Computed values

PET-MAD-S 1.6 (machine-learned potential) predicts that CsAlSbH [R3m] has a formation energy from the elements of -0.47 eV atom⁻¹. r2SCAN meta-GGA gives Ba2Zn [I4/mmm] a ρ of 4.305 g cm⁻³, an average nearest-neighbour interatomic distance of 3.495 Å, an a-axis lattice constant of 4.149 Å, a unit cell dimension c of 15.24 Å and a mean bond length between the Ba site and its 12 nearest neighbours of 4.069 Å. r2SCAN+rVV10 predicts that Sr2CuI6 [C2/m] (remark: without LO-TO splitting) has a highest-frequency Γ mode without LO–TO splitting of 221 cm⁻¹. DFT (PBEsol) predicts that Pt2Cu2AsPS4 [Cm] has a calculated band gap of 0.00 eV. PET-OMAD-S (machine-learned potential) gives CuAu-ordered Ga0.5Al0.5N (+2.25% shear, axes [100] and [001]) (remark: without LO-TO splitting) a highest-frequency Γ mode without LO–TO splitting of 681 cm⁻¹. PBEsol+SOC predicts that Ti3Ga2 [R-3m] has a net magnetization of 0.21 μB/atom. LC-ωPBE gives LaLu4AgS8 [R3m] a calculated lowest direct band-gap energy E_dir of 7.802 eV. Stillinger-Weber (force field) predicts that Cd4Zn2Se3STe2 [C2] has a Hill shear modulus of 25.33 GPa, a Young's modulus (Voigt–Reuss–Hill average) of 65.89 GPa, a largest normal-mode wavenumber at the simulation cell's Brillouin-zone center of 396.9 cm⁻¹, a mixing energy relative to Cd2ZnS2Te and Cd2ZnSe2Te in the I-4m2 structure of 1.947 meV/atom, a ν_H of 0.301 and a polycrystalline P-wave velocity of 3.979 km s⁻¹. PET-OMAD-S (machine-learned potential) gives In6P3AsSb2 [P3m1] a formation energy from the elements of -0.12 eV atom⁻¹. DFT (PBEsol) predicts that YSc2InN4 [P4mm] (under biaxial strain of +0.75% in the (001) plane) has an E_strain of 1.389 meV/atom and a mean biaxial stress (tension positive) of 2.528 GPa. r2SCAN meta-GGA gives MgZn2Ge3As6 [C2] a ρ of 4.899 g cm⁻³, an average nearest-neighbour interatomic distance of 2.450 Å, an a-axis lattice constant of 12.91 Å, a cell length b of 5.661 Å, a unit cell dimension c of 8.104 Å and an angle between the a and c axes of the conventional cell of 109.7 °. HSE06 hybrid DFT gives Zn2Pt5Cu [I4/mmm] a calculated band gap of 0.00 eV. r2SCAN+D3(BJ)-ATM predicts that strontium thioaluminate (SrAl2S4) [Cccm] (in the unit cell of SrAl2Se4) has a calculated lowest direct band-gap energy E_dir of 4.063 eV. In experiments on Li3TaO4 (C2/c), the volume is 9.39 Å³/atom (diffraction). HSE06 hybrid DFT predicts that lithium orthotantalate (Li3TaO4) [C2/m] has an average volume per atom of 9.4 Å³/atom. r2SCAN meta-GGA gives TiNbAl6 [C2/m] a density of states within about 0.2 eV of the Fermi energy of 0.313 states/eV per atom. SevenNet-0+D3(BJ) (machine-learned potential) gives Mg4ZnCdO6 [C2/m] a formation energy from the elements of -2.29 eV atom⁻¹. DFT (PBEsol) gives Cr2O [P-3m1] (in the unit cell of V2O) a net magnetization of 0.59 μB/atom. DFT (PBEsol) predicts that Pb2CdSSe2 [P-3m1] has a lowest optical-branch frequency at the BZ center (negative for an imaginary mode) of 49.25 cm⁻¹. r2SCAN meta-GGA gives Cs2Ga2Bi2O [C2/m] an electron effective mass of 0.21 m0. PET-MAD-S 1.6 (machine-learned potential) gives Pb4CdTe2Se3 [Cm] a largest normal-mode wavenumber at the simulation cell's Brillouin-zone center of 136.4 cm⁻¹. r2SCAN meta-GGA predicts that Ga9NAs8 [P31m] (under biaxial strain of +2.4% in the (10-10) plane) (remark: doubtful: differences from other cells or methods may come from unequal k-meshes, smearings or other settings; without LO-TO splitting) has a highest-frequency Γ mode without LO–TO splitting of 454 cm⁻¹. AM05 gives LiAgAl2Se4 [I-42m] an electron effective mass of 0.20 m0. WC predicts that Ba2CdBi2 [Cmc21] has a formation energy from the elements of -0.79 eV atom⁻¹. DFT (PBEsol) predicts that NbTaMo4 [Cmmm] (+1.5% shear strain between [100] and [001]) has a density of states within about 0.2 eV of the Fermi energy of 0.445 states/eV per atom, an E_strain of 1.699 meV/atom and a stress in shear of 2.254 GPa. DFT (PBEsol) predicts that KAuS [Pnma] has a formation energy from the elements of -0.74 eV atom⁻¹. MS1 gives Ti3NbC2N2 [P4mm] (remark: doubtful: it includes the strain energy of another functional's geometry) a formation energy from the elements of -1.24 eV atom⁻¹. SevenNet-l3i5 (machine-learned potential) gives Y3TiO [Pm-3m] a bulk modulus K of 101 GPa. Experimentally, Ta2O5 (Amm2) has a band gap of 4.0 eV (powder, diffuse reflectance). HISS gives Ta2O5 [Cmmm] a calculated lowest direct band-gap energy E_dir of 5.123 eV. rVV10 gives SbAsTe3 [Cm] a formation energy from the elements of -0.04 eV atom⁻¹. HSE06 hybrid DFT predicts that Mo6AgNi [Pm-3] (remark: doubtful) has a density of states within about 0.2 eV of the Fermi energy of 0.561 states/eV per atom. As measured, PdSe2 (Pbca) has a volume of 21.20 Å³/atom (diffraction). OFR2 predicts that pyrite-type palladium diselenide has an average volume per atom of 19.7 Å³/atom. DFT (PBEsol) gives ordered Cd0.5Hg0.5S [R3m] an average volume per atom of 25.0 Å³/atom.